First-principles data

crystal; space group; system; theory; remark; result; measured
orthorhombic TlGaSeTe; Fmmm, No. 69; uniaxial strain ∥ [100]: +2%, transverse dimensions constant; DFT (PBE); -; "harmonic average of the effective mass of holes over crystal directions 0.514 mₑ; strain energy 2.350 meV/atom; σ (uniaxial, tension positive) 1.312 GPa"; -
orthorhombic HfSO5; Pnma, No. 62; -; DFT (PBE); -; formation enthalpy -2.23 eV/atom; -
tetragonal HfSiTe (hafnium silicon telluride); P4/nmm, No. 129; -; PBE+D3(BJ); -; V/N 20.8 A^3/atom; volume = 21.84 Å³/atom (diffraction)
cubic BaCaLaAsO6; F-43m, No. 216; -; DFT (PBE); -; electron effective mass 0.43 mₑ; -
cubic Sr2NbAgO6; Fm-3m, No. 225; -; MACE-MPA-0 (machine-learned potential); -; formation enthalpy -2.18 eV/atom; -
Be3HgS2Te2; R3m; -; DFT (PBE); -; "harmonic average of the effective mass of holes over crystal directions 0.325 mₑ; isotropic shear modulus μ (Hill approximation) 31.28 GPa; Young's modulus (Voigt–Reuss–Hill average) 79.85 GPa; stiffness matrix element C11 98.38 GPa; stiffness matrix element C12 38.74 GPa"; -
Sn2SSe3; -; ultrathin sheet; rev-vdW-DF2; doubtful; electron affinity (EA) 5.30 eV; -
trigonal AsGaAlP3; P3m1, No. 156; -; DFT (PBEsol); -; V/N 21.7 A^3/atom; -
hexagonal TaNbN2; P-6, No. 174; -; PET-OMat-S (machine-learned potential); -; "stiffness matrix element C44 182.9 GPa; νH 0.259; speed of sound (longitudinal, polycrystalline) 6.956 km s⁻¹; transverse wave speed cT in a polycrystalline solid 3.969 km s⁻¹; Debye temperature derived from elastic moduli 578.6 K"; -
TiNb5C3N3; Cm; -2.4% biaxial strain in the (010) plane; DFT (PBE); -; "d_max from Nb to its first coordination shell 2.264 angstrom; strain along the (010) plane normal 1.684 %"; -
trigonal AgAlTe2 (silver aluminum ditelluride); P-3m1, No. 164; -; PET-OMat-S (machine-learned potential); without LO-TO splitting; highest optical phonon frequency at Γ 261 cm⁻¹; -
Ni; Fm-3m; -; DFT (PBE); -; "DOS within ~0.2 eV of EF 1.697 states/eV per atom; mean Fermi speed 2.756 10⁵ m/s; spin polarization near the Fermi level -79.50 %; isotropic shear modulus μ (Hill approximation) 93.59 GPa; Young's modulus (Voigt–Reuss–Hill average) 242.3 GPa; stiffness matrix element C11 273.5 GPa"; shear modulus = 78 GPa (fcc), Young's modulus = 206 GPa (purity >98%), C11 = 247 GPa (fcc, 300 K)
monoclinic AlPO4 (aluminum orthophosphate); P21, No. 4; (010) plane strained biaxially by +3%, remaining dimensions unchanged; DFT (PBE); -; "average distance from each atom to its closest neighbor 1.572 angstrom; shortest Al–X distance (X in the first shell) 1.744 angstrom; d_max from Al to its first coordination shell 1.759 angstrom"; -
hexagonal GaInO3; P63/mmc, No. 194; -; DFT (PBE); -; electron effective mass 0.18 mₑ; -
monoclinic CdHg2Te3; C2, No. 5; uniaxial strain ∥ [100]: +3%, transverse dimensions constant; revPBE; -; computed minimum direct band gap 0.900 eV; -
K2NiF4-type Ba2ZrS4; -; (001) biaxial strain, ε = +0.5%; PET-OMAD-S (machine-learned potential); without LO-TO splitting; highest optical phonon frequency at Γ 355 cm⁻¹; -